Formula	Symmetry	Case	Theory	Result	observed
scheelite-type CaMoO4	I41/a	-	r2SCANh	high-frequency relative permittivity 3.59	-
delafossite CuAlO2	R-3m	-	HSE06+D3	volume 9.7 Å3/atom	volume 10.04 Å³/atom (diffraction)
Bi₂O₆Sr	P-31m	r2SCAN-optimized structure	PBE0	calculated energy gap 3.49 eV	optical gap 2.0 eV (diffuse reflectance)
Re2Al	I4/mmm	-	HSE06+D3	volume 13.6 Å3/atom	-